When trigonal Ca1 O8 Zn7 (No. 156) is calculated with DFT-PBEsol, the electron effective mass m* is 0.18 m0.
We ran DFT-r2SCAN on cubic BaTiO3 (No. 221) (-0.8% biaxial strain in the (001) plane) and found that its energy relative to the unstrained structure is 2.018 meV per atom and its mean in-plane stress σ∥ (positive = tensile) is -2.897 GPa.
When tetragonal Co2 Gd1 Ge2 (No. 139) is calculated with DFT-HSE06 (remark: not the ground state), the calculated bandgap is 0.00 eV.
When trigonal Cs1 Hg2 Sb2 Tl1 (No. 164) is calculated with DFT-r2SCAN, the V/N is 36.4 Å³/atom.
We ran DFT-r2SCAN on rhombohedral B6 Ru12 Y1 (No. 166) and found that its formation energy from the elements is -0.25 eV atom⁻¹.
We ran DFT (LDA) on cubic Ge1 Mn1 Rh1 Ru1 (No. 216) (-3% biaxial strain in the (001) plane, other dimensions held) and found that its magnetic moment per atom is 1.00 μB/atom.
We ran MEAM (force field) on orthorhombic Fe5 Mn1 Ni6 (No. 65) and found that its V/N is 11.5 Å³/atom.
When monoclinic ordered Zn0.5Mg0.5Se (No. 8) (Cm order) is calculated with DFT-r2SCAN, the formation energy from the elements is -1.14 eV atom⁻¹.
When MgP4O8 (P-1) is calculated with DFT-HSE06, the calculated minimum vertical band gap is 2.013 eV and the median optical excitation energy is 9.559 eV.
We ran DFT-PBEsol on rhombohedral Ba2 La1 O6 Ru1 (No. 148) (+1% uniaxial strain along [0001]) and found that its maximum site-projected spin moment is 1.500 μB, its energy relative to the unstrained structure is 0.442 meV per atom and its uniaxial stress (tension positive) is 0.965 GPa. As measured, unstrained Ba2 La1 O6 Ru1 (P-1) has an ordered moment of 1.96 μB (powder, for Ru, neutron diffraction).
When tetragonal Ba4 Br10 Sn1 (No. 87) is calculated with AM05, the formation energy from the elements is -2.24 eV atom⁻¹.
We ran r2SCAN+D3(BJ) on triclinic Au2 Br8 Sn1 (No. 2) and found that its V/N is 29.9 Å³/atom.
We ran MS-B86bl on orthorhombic C1 V2 W1 (No. 63) (remark: doubtful: it includes the strain energy of another functional's geometry) and found that its formation energy from the elements is -0.26 eV atom⁻¹.
When monoclinic S3 Se5 Sn3 Zr1 (No. 8) is calculated with DFT-r2SCAN, the calculated bandgap is 0.22 eV.
We ran DFT-r2SCAN on Ta7Ni6 (R-3m) and found that its V/N is 14.3 Å³/atom.
When Pt2CuAl4 (C2/m) is calculated with DFT-PBEsol, the incompressibility is 141 GPa.
We ran RPA@r2SCAN on monoclinic Cs1 H1 Sn1 (No. 11) (remark: doubtful: it includes the strain energy of another functional's geometry) and found that its formation energy from the elements is -0.26 eV atom⁻¹.
We ran DFT-PBEsol on orthorhombic B3 Cr2 (No. 63) and found that its V/N is 7.6 Å³/atom. Experiment gives it a volume of 8.10 Å³/atom (diffraction).
We ran PET-OMAD-S (machine-learned potential) on orthorhombic P1 Sn1 Te2 Y4 (No. 74) and found that its incompressibility is 67 GPa.
We ran DFT-PBEsol on trigonal Al3 As2 Sb1 (No. 164) (P-3m1 order with 17% unlike pairs) and found that its formation energy from the elements is -0.15 eV atom⁻¹.
We ran DFT-r2SCAN on tetragonal Dy2 Pd3 Si4 Zn1 (No. 115) and found that its V/N is 17.2 Å³/atom.
We ran DFT-r2SCAN on rhombohedral Ba1 Cu4 P2 (No. 166) (-3% biaxial strain in the (0001) plane) (remark: doubtful) and found that its energy relative to the unstrained structure is 20.82 meV per atom.
We ran rVV10 on triclinic C4H12P10S8 (No. 2) and found that its hole conductivity effective mass (directional harmonic mean) is 0.607 m0, its Hill shear modulus is 10.36 GPa, its Young's modulus (Voigt–Reuss–Hill average) is 25.66 GPa and its Poisson's ratio (Hill) is 0.239.
We ran DFT-HSE06 on rhombohedral Cu1 Ga1 O6 Ti2 (No. 146) and found that its calculated bandgap is 2.11 eV.